First-principles data

| Crystal | Space group | System | Method | Remark | Result | experimental value |
|---|---|---|---|---|---|---|
| O4SiSr2 | P2_1/m | (110) face, 7.7 Å thick film | HSE06 hybrid DFT | - | electron affinity 0.90 eV | - |
| ordered Si3.5Ge1.5C2 | P1 | neutral Si vacancy defect (Vac_Si) (site 5 of 7), calculated in a cell of 28 atoms | r2SCAN+SOC | - | density of states within about 0.4 eV of the Fermi level 0.140 states/eV per atom | - |
| CdO3Sn | P2_1/m | (010) face, 9.8 Å thick film | DFT (PBEsol) | - | computed band gap 0.88 eV | bulk CdO3Sn (Pnma): optical gap = 3.0 eV (at an unstated temperature) |
| S2Se2SnTi | Imm2 | In replacing Ti (In_Ti), 1 out of 6 | MACE-MPA-0 (machine-learned potential) | - | substitution energy 2.65 eV | - |
| Ta4NbVN6 | P-6 | neutral V-on-Ta antisite (site 3 of 3), 36-atom cell | SG4 | - | density of states within about 0.4 eV of the Fermi level 0.217 states/eV per atom | - |
| YScCu2Ga2 | P-3m1 | Pb substituting for Ga, 1 in 12 | r2SCAN meta-GGA | - | density of states within about 0.4 eV of the Fermi level 0.472 states/eV per atom | - |
| HfNiRhZn | I-4m2 | (100) face, 6.0 Å thick film | r2SCAN+rVV10 | - | work function 4.25 eV | - |
| In2S | P31m | - | DFT (PBEsol) | - | volume 24.3 Å³ per atom | - |
| MnSb2 | Pa-3 | - | HSE06 hybrid DFT | - | density of states within about 0.4 eV of the Fermi level 0.310 states/eV per atom; spin polarisation near the Fermi level 7.87 %; largest spin moment on one atom 3.790 μB | MnSb2 (Pnnm): ordered moment = 2.7 μB (for Mn, 4 K, powder neutron diffraction) |
| ferroelectric LiNbO3 | - | neutral interstitial F (F_i), calculated in a cell of 40 atoms | evGW@r2SCAN | doubtful | computed widest gap near the Fermi level 3.392 eV | undoped LiNbO3 (R3c): band gap = 4.0 eV (approximate value) |
| Rb2NaZrOF5 | I4mm | (100) surface, 6.1 Å film | DFT (PBEsol) | - | electron affinity 1.73 eV | - |
| 1T-TiS2 | P-3m1 | - | rev-vdW-DF2 | - | computed gap between filled and empty levels 0.000 eV | - |
| Sc2CF2 | P-3m1 | sheet, 1 layer | r2SCAN+D3(BJ) | - | ionization potential 5.00 eV | - |
| Ge2Ir2Pr | P4/nmm | - | MACE-MPA-0 (machine-learned potential) | - | volume 18.8 Å³ per atom | - |
| CoO12Te4Zn3 | P-1 | - | HSE06 hybrid DFT | - | mean distance from Zn to its 6 nearest neighbours 2.183 Å | - |
| B2NP | P-4m2 | (100) face, 4.3 Å thick film | DFT (PBEsol) | doubtful | work function 5.67 eV | - |
| GePdPt2 | Fmmm | neutral Ge-on-Pd antisite defect (Ge_Pd), calculated in a cell of 32 atoms | optB88-vdW | - | density of states within about 0.4 eV of the Fermi level 0.420 states/eV per atom | - |
| CdS2Se3Zn4 | R3m | (11-20) face, 4.0 Å thick film | DFT (PBEsol) | - | electron affinity 3.50 eV | - |
| Zr5C2N3 | I4/mmm | (110) surface, 9.2 Å film | DFT (PBEsol) | - | computed band gap 0.00 eV | - |
| AsIn4N3 | Cm | Ge replacing In (Ge_In) (next to 4 N), 1 out of 16 | r2SCAN meta-GGA | - | density of states within about 0.4 eV of the Fermi level 0.082 states/eV per atom | - |
| Mg2LaSi2 | I4/mmm | - | DFT-LDA | - | density of states within about 0.4 eV of the Fermi level 0.448 states/eV per atom | - |
| Hf2S3Se3Ta | R3 | 2D sheet, layer count 1 | DFT-LDA | - | computed band gap 0.00 eV | - |
| NaCl-type GaTe | - | Sn replacing Ga (Sn_Ga), 1 out of 27 | HSE06 hybrid DFT | - | substitution energy 0.31 eV | - |
| SSe2Zn3 | I-4m2 | (100) face, 7.8 Å thick film | HLE16 | - | ionization potential 7.46 eV | - |
| F6HfMn | R-3 | (10-10) face, 6.7 Å thick film | DFT (PBEsol) | - | largest spin moment on one atom 4.380 μB | - |
| Sc4AsPSe2 | P2/m | - | r2SCAN meta-GGA | - | density 4.590 g/cm³; mean distance to the nearest neighbour 2.670 Å; mean distance from As to its 6 nearest neighbours 2.671 Å; mean distance from P to its 6 nearest neighbours 2.622 Å | - |
| Br3Tc | Pmmn | W replacing Tc (W_Tc), x_W = 12.5% | DFT-LDA | - | density of states within about 0.4 eV of the Fermi level 0.858 states/eV per atom | - |
| LaRu2Ga2B | P4/mmm | Cd substituting for Ga, 1 in 8 | TM | - | density of states within about 0.4 eV of the Fermi level 0.385 states/eV per atom | - |
| SSe7TaW3 | Pm | neutral Se vacancy defect (Vac_Se) (site 2 of 7), 24-atom supercell, elemental reference states | r2SCAN meta-GGA | doubtful: it includes the strain energy of another functional's geometry | defect formation energy 2.94 eV | - |
| Hf3NiRu2 | P4/mmm | - | DFT (PBEsol) | - | volume 16.2 Å³ per atom | - |
| AgGaP2Se6 | P-31c | 2D sheet, layer count 1 | HSE06+D3 | - | ionization potential 6.07 eV | - |
| Ru4NiAl5 | P4/mmm | Fe substituting for Ni, 1 in 4 | r2SCAN meta-GGA | - | substitution energy 0.83 eV | - |